Calculations on a (0 0 1)-oriented scheelite-type AgReO4 surface (thickness t = 8.5 Å) with r2SCAN yield an electron affinity (EA) of 5.17 eV. Calculations on a (0001)-oriented t-Te surface (thickness t = 18.0 Å) with BLYP yield an electron affinity (EA) of 4.75 eV. Experimentally, Te (P3121) has an electron affinity of 4.6 eV. Calculations on a (10-10)-oriented hexagonal CdTe surface (thickness t = 11.9 Å) with PBE+D3(BJ) yield an electron affinity (EA) of 3.95 eV. In the lab, CdTe (F-43m) shows an electron affinity of 4.28 eV. Calculations on a (001)-oriented film of zinc fluoride ZnF2 (thickness ~8 Å, Cd replacing the outermost Zn atoms) with LDA yield an electron affinity (EA) of 4.21 eV. Calculations on a (0 0 1)-oriented rutile GeO2 surface (thickness t = 7.2 Å) with revTPSS yield an electron affinity (EA) of 6.12 eV. Calculations on a (0 1 0)-oriented GeSi3 surface in Pmc2_1, No. 26 (H-terminated 13.4 Å slab) with LDA yield an electron affinity (EA) of 3.90 eV. With PBE0@PBE, we obtain for a (11-20)-oriented wurtzite AlSb surface in P6_3mc, No. 186 (thickness t = 10.9 Å) an electron affinity (EA) of 3.39 eV. Experimentally, AlSb (zincblende, F-43m) has an electron affinity of 3.65 eV. Calculations on a (1 1 0)-oriented surface of potassium platinum nickel hydride K4PtNiH4 in P4/mmm, No. 123 (thickness t = 8.5 Å) with PBE yield an electron affinity (EA) of 2.15 eV. Calculations on a 2D sheet of GeSb2Te4 with r2SCAN (remark: doubtful) yield an electron affinity (EA) of 4.17 eV. With HSE06@PBE, we obtain for a (1 1 0)-oriented chalcopyrite-type ZnGeP2 surface (thickness t = 5.8 Å) an electron affinity (EA) of 4.97 eV. In the lab, ZnGeP2 (I-42d) shows an electron affinity of 3.58 eV. With HSE06@PBE, we obtain for a (11-20)-oriented Ca2NF surface in R-3m, No. 166 (thickness t = 5.3 Å) an electron affinity (EA) of 2.19 eV. With RPBE, we obtain for a (11-20)-oriented In3P2As surface in P3m1, No. 156 (thickness t = 8.4 Å) an electron affinity (EA) of 3.81 eV. With PW91, we obtain for a (11-20)-oriented hexagonal-diamond Ge surface in P6_3/mmc, No. 194 (H-terminated 10.0 Å slab) an electron affinity (EA) of 3.60 eV. Calculations on a (1 0 0)-oriented Cd3STe2 surface in I-4m2, No. 119 (thickness t = 4.5 Å) with LDA yield an electron affinity (EA) of 3.89 eV. With r2SCAN, we obtain for the (110) surface of tetragonal zircon BiVO4 in I41/amd (5.2 Å film) an electron affinity (EA) of 4.40 eV. Calculations on the (11-20) surface of Al2PAs in R3m (15.8 Å film) with LDA yield an electron affinity (EA) of 4.66 eV. Calculations on a (11-20)-oriented surface of strontium cadmium zinc arsenide SrCdZnAs2 in P3m1, No. 156 (thickness t = 4.3 Å) with HSE06@PBE yield an electron affinity (EA) of 3.03 eV. With HSE06@PBE, we obtain for the (010) surface of Ga3AlAs4 in Cm (10.2 Å film) an electron affinity (EA) of 3.97 eV. With PBE+D3(BJ), we obtain for a 2D sheet of InGaSeTe in R3m, No. 160 (2-layer-thick film) (remark: doubtful) an electron affinity (EA) of 4.53 eV. With PBE+D3, we obtain for a (1 1 0)-oriented zircon-type LuPO4 surface in I4_1/amd, No. 141 (thickness t = 9.6 Å) an electron affinity (EA) of 2.61 eV. With PBEsol, we obtain for a (11-20)-oriented surface of indium gallium phosphide In2GaP3 in P3m1, No. 156 (thickness t = 10.1 Å) an electron affinity (EA) of 4.24 eV. Calculations on the (100) surface of Te5Se in P2 (17.4 Å film) with rSCAN yield an electron affinity (EA) of 4.75 eV. Calculations on a (11-20)-oriented Ga2NAs surface in R3m, No. 160 (thickness t = 3.6 Å) with LDA yield an electron affinity (EA) of 3.54 eV. With revPBE+D3(BJ), we obtain for a (11-20)-oriented In3Ga2AsSb4 surface in R3m, No. 160 (thickness t = 9.0 Å) an electron affinity (EA) of 3.56 eV. With LDA, we obtain for a (0 1 0)-oriented SnGeN2 surface in Ima2, No. 46 (thickness t = 11.5 Å) an electron affinity (EA) of 4.03 eV. Calculations on a (11-20)-oriented surface of scandium aluminum nitride ScAlN2 in P3m1, No. 156 (thickness t = 10.0 Å) with LDA yield an electron affinity (EA) of 2.29 eV. Calculations on a (1 1 0)-oriented surface of yttrium scandium nitride YSc4N5 in I4/mmm, No. 139 (thickness t = 6.9 Å) with PW91 yield an electron affinity (EA) of 2.96 eV. With r2SCAN+rVV10, we obtain for a 2D sheet of Sb4S3Te3 in Cm, No. 8 (2-layer-thick film) an electron affinity (EA) of 4.59 eV. Calculations on a (11-20)-oriented surface of cadmium chromium selenide CdCrSe2 in R3m, No. 160 (thickness t = 4.2 Å) with WC yield an electron affinity (EA) of 4.11 eV. Calculations on a 2D sheet of BiSbS3 in P2_1/m, No. 11 (2-layer-thick film) with PBE+D3(BJ) yield an electron affinity (EA) of 5.17 eV. Calculations on a (0 0 1)-oriented Si surface (H-terminated 21.8 Å slab) with PBEsol yield an electron affinity (EA) of 4.07 eV. Calculations on a 2D sheet of gold bromide AuBr with r2SCAN yield an electron affinity (EA) of 3.29 eV.